First-principles data

r2SCAN run on Cu3Au-type MnPd₃ finished: density of states within about 0.2 eV of the Fermi energy = 0.763 states/eV per atom, Fermi-surface average of vF = 4.244 10⁵ m/s, degree of spin polarisation around EF = -29.91 %, largest atomic spin magnetic moment = 4.098 μB; vs expt.: MnPd3 (I4/mmm): ordered moment = 4 μB (powder, for Mn, neutron diffraction)
PBE run on Ni₂InAs in No. 31 finished: N(EF) = 0.371 states/eV per atom
rev-vdW-DF2 run on SnGeO₂ in No. 31 finished: calculated density = 5.110 g/cm3, average nearest-neighbour interatomic distance = 2.020 Å, a = 3.237 Å, b lattice parameter = 9.864 Å, c-axis length = 4.546 Å, avg. NN distance at the O site (3 neighbors) = 2.057 Å
rigid-ion Morse (force field) run on tetragonal ZrO₂, -1.5% (001) biaxial strain, out-of-plane dimension fixed (remark: doubtful) finished: total energy per atom referenced to zero strain = 12.81 meV per atom, direction-averaged in-plane stress σip (positive for tension) = -12.87 GPa
Stillinger-Weber (force field) run on Zn3S2Se in P3m1 finished: V/N = 20.8 Å^3/atom
r2SCAN run on TiMo in No. 65 finished: V/N = 15.8 Å^3/atom
SevenNet-l3i5+D3(BJ) (machine-learned potential) run on Sn3S5Se in P3m1 finished: VRH shear modulus G = 18.86 GPa, VRH Young's modulus = 48.04 GPa, C11 = 110.0 GPa, C12 = 41.90 GPa, C13 = 15.04 GPa, C33 = 29.99 GPa
r2SCAN run on Mg₄S₃Te in No. 156 (remark: without LO-TO splitting) finished: top zone-centre optical mode = 394 cm^-1